Calculated properties

SevenNet-0+D3(BJ) (machine-learned potential) predicts that InBN$_{2}$ (I-42d) has a volume of 9.6 Å³ per atom.

MACE-MPA-0 (machine-learned potential) gives TaTiSi (P4/mbm) a volume of 15.8 Å³ per atom.

r²SCAN gives wurtzite indium monophosphide a volume of 25.7 Å³ per atom. Measurements on InP (F-43m) find a volume of 25.27 Å³/atom (diffraction).

GGA-PBEsol gives NaLi3Ru4O8 (C2/m) a volume of 8.9 Å³ per atom.